rhombohedral LaAlO3 (R-3c): calculated and measured properties

### Lattice constant a
| source | value | notes |
|---|---|---|
| DFT-r2SCAN | 5.364 Å | calculated |
| PBE+D3 | 5.373 Å | calculated |
| SCAN | 5.362 Å | calculated |
| revTPSS | 5.366 Å | calculated |
| DFT (LDA) | 5.309 Å | calculated |
| revPBE | 5.447 Å | calculated |
| DFT-PBE | 5.411 Å | calculated |
| DFT-HSE06 | 5.358 Å | calculated |
| HSEsol | 5.321 Å | calculated |
| LAK | 5.406 Å | calculated |
| revPBE+D3 | 5.371 Å | calculated |
| HSE06+D3 | 5.308 Å | calculated |
| DFT-PBEsol | 5.353 Å | calculated |
| PBE0 | 5.36 Å | calculated |
| lab | 3.79 Å | rhombohedrally distorted perovskite, pseudo-cubic cell |

### Lattice constant c
| source | value | notes |
|---|---|---|
| DFT-r2SCAN | 13.1 Å | calculated |
| revTPSS | 13.11 Å | calculated |
| PBE0 | 13.07 Å | calculated |
| DFT-PBEsol | 13.05 Å | calculated |
| B3LYP | 13.2 Å | calculated |
| PBE+D3 | 13.1 Å | calculated |
| DFT-PBE | 13.19 Å | calculated |
| r2SCAN+D4 | 13.08 Å | calculated |
| DFT (LDA) | 12.95 Å | calculated |
| HSE06+D3 | 12.95 Å | calculated |
| DFT-HSE06 | 13.07 Å | calculated |
| vdW-DF3-opt2 | 13.11 Å | calculated |
| revPBE+D3 | 13.09 Å | calculated |
| BLYP | 13.32 Å | calculated |
| lab | 13.111 Å | neutron powder diffraction |

### Density
| source | value | notes |
|---|---|---|
| DFT-HSE06 | 6.55 g/cm³ | calculated |
| DFT-PBE | 6.373 g/cm³ | calculated |
| DFT (LDA) | 6.741 g/cm³ | calculated |
| DFT-PBEsol | 6.583 g/cm³ | calculated |
| r2SCAN0 | 6.62 g/cm³ | calculated |
| r2SCANh | 6.56 g/cm³ | calculated |
| r2SCAN+rVV10 | 6.57 g/cm³ | calculated |
| DFT-r2SCAN | 6.51 g/cm³ | calculated |
| derived from the RPA on the volume (on PBEsol's orbitals) | 6.47 g/cm³ | calculated |
| lab | 6.51 g/cm³ | rhombohedral perovskite |
| lab | 6.532 g/cm³ | perovskite, from unit-cell volume |

### C12
| source | value | notes |
|---|---|---|
| MACE-MPA-0+D3(BJ) (machine-learned potential) | 139.5 GPa | calculated |
| HSEsol | 156 GPa | calculated |
| BLYP | 110 GPa | calculated |
| rev-vdW-DF2 | 139 GPa | calculated |
| DFT-PBEsol | 179.6 GPa | calculated |
| B3LYP | 126 GPa | calculated |
| PBE0 | 142 GPa | calculated |
| DFT-PBE | 163.9 GPa | calculated |
| revPBE+D3 | 142 GPa | calculated |
| optB86b-vdW | 144 GPa | calculated |
| rVV10 | 131 GPa | calculated |
| DFT-r2SCAN | 140 GPa | calculated |
| optB88-vdW | 143 GPa | calculated |
| DFT-HSE06 | 143 GPa | calculated |
| lab | 151 GPa | Brillouin scattering and ultrasound |

### Volume
| source | value | notes |
|---|---|---|
| AM05 | 10.83 Å³/atom | calculated |
| SG4 | 10.75 Å³/atom | calculated |
| DFT (LDA) | 10.54 Å³/atom | calculated |
| revTPSS | 10.9 Å³/atom | calculated |
| PBEsol, at 300 K with vibrations, on the crystal relaxed again in that | 10.93 Å³/atom | calculated |
| MS1 | 10.96 Å³/atom | calculated |
| MACE-MPA-0 (machine-learned potential) | 11.17 Å³/atom | calculated |
| DFT-PBEsol | 10.79 Å³/atom | calculated |
| r2SCAN+D3 | 10.8 Å³/atom | calculated |
| DFT-r2SCAN | 10.89 Å³/atom | calculated |
| r2SCAN+D3(BJ) | 10.8 Å³/atom | calculated |
| DFT-PBE | 11.19 Å³/atom | calculated |
| B3LYP | 11.16 Å³/atom | calculated |
| rev-vdW-DF2 | 10.97 Å³/atom | calculated |
| lab | 11.05 Å³/atom | diffraction |
| lab | 10.85 Å³/atom | diffraction |

### Band gap
| source | value | notes |
|---|---|---|
| DFT-HSE06 | 5.33 eV | calculated |
| GW (G0W0@PBE) | 5.83 eV | calculated |
| GW (G0W0@HSE06) | 5.69 eV | calculated |
| DFT-PBE | 4.04 eV | calculated |
| DFT-r2SCAN | 4.40 eV | calculated |
| PW91 | 4.06 eV | calculated |
| PBE0 | 6.26 eV | calculated |
| GW (G0W0@PBEsol) | 5.72 eV | calculated |
| mBJ | 4.54 eV | calculated |
| DFT-PBEsol | 3.95 eV | calculated |
| GW (G0W0@r2SCAN) | 6.03 eV | calculated |
| r2SCAN+D3(BJ) | 4.37 eV | calculated |
| DFT (LDA) | 3.90 eV | calculated |
| SCAN+rVV10 | 4.43 eV | calculated |
| lab | 5.6 eV | single crystal, optical measurement |
| lab | 5.5 eV | rhombohedral perovskite, single crystal, 300 K, VUV optical absorption |